{"compound": "CuAg9", "space_group": "No. 83", "system": "ε_biax = +1.5% in the (100) plane", "method": "EAM (force field)", "volume [A^3/atom]": 16.8}
{"compound": "C3H3P7S3", "space_group": "No. 2", "method": "HSE06+D3(BJ)", "volume [A^3/atom]": 15.6}
{"compound": "ordered ZnS0.25Te0.75", "space_group": "No. 160", "method": "MACE-MPA-0 (machine-learned potential)", "volume [A^3/atom]": 27.5}
{"compound": "AuScO2", "space_group": "R-3m", "method": "PBEsol+U", "volume [A^3/atom]": 13.5}
{"compound": "Rb4NaAgLi2Te4", "space_group": "I-42m", "method": "WC", "volume [A^3/atom]": 32.7}
{"compound": "PrAgAl3", "space_group": "I4mm", "system": "+1.5% biaxial strain in the (100) plane", "method": "DFT-r2SCAN", "volume [A^3/atom]": 21.1}
{"compound": "rock salt NpAs", "method": "DFT-HSE06", "volume [A^3/atom]": 24.8, "experiment": "volume 24.67 Å³/atom (diffraction)"}
{"compound": "Pt4Sr3BaTe4", "space_group": "No. 12", "system": "+0.5% [010] uniaxial strain", "method": "r2SCAN+D3(BJ)-ATM", "volume [A^3/atom]": 26.8}
{"compound": "GaAl4N2As3", "space_group": "I-4m2", "method": "DFT-r2SCAN", "volume [A^3/atom]": 16.8}
{"compound": "CoFe9Mn2", "space_group": "No. 187", "system": "-3% [0001] uniaxial strain", "method": "DFT-PBEsol", "volume [A^3/atom]": 9.7}
{"compound": "Cu5PtNi5W", "space_group": "No. 8", "system": "at 2.5 GPa", "method": "PET-MAD-S 1.6 (machine-learned potential)", "volume [A^3/atom]": 11.6}
{"compound": "Ti3AlC2", "space_group": "P63/mmc", "system": "-2% biaxial strain in the (11-20) plane", "method": "DFT-PBEsol", "volume [A^3/atom]": 12.0}
{"compound": "PbPdLa", "space_group": "No. 187", "method": "AM05", "volume [A^3/atom]": 24.9}
{"compound": "SnCaTeO6", "space_group": "No. 149", "method": "DFT-r2SCAN", "volume [A^3/atom]": 13.5}
{"compound": "In2Ni3Pd2", "space_group": "No. 12", "method": "DFT-PBEsol", "volume [A^3/atom]": 14.1}
{"compound": "UCs2I6", "space_group": "No. 164", "method": "SevenNet-0 (machine-learned potential)", "remark": "doubtful: the cell may not be fully relaxed", "volume [A^3/atom]": 52.3}